First-principles data

crystal & symmetry & system & method & result & measured \\
\hline
hexagonal SnIrHf & No. 189 & - & r²SCAN & ΔE$_f$ -0.75 eV per atom & - \\
tetragonal FeSc$_2$H$_2$ & No. 139 & treated as non-magnetic & r²SCAN & ΔE$_f$ -0.25 eV per atom & - \\
chalcopyrite CuBS$_2$ & - & - & r²SCAN & calculated E$_g$ (direct) 1.95 eV & band gap 3.61 eV (powder, UV-Vis diffuse reflectance) \\
Li2O2 & P-62m & - & HSE06 & calculated energy band gap 4.23 eV & Li2O2 (P63/mmc): optical gap 3.0 eV (powder, 295 K, UV/Vis diffuse reflectance) \\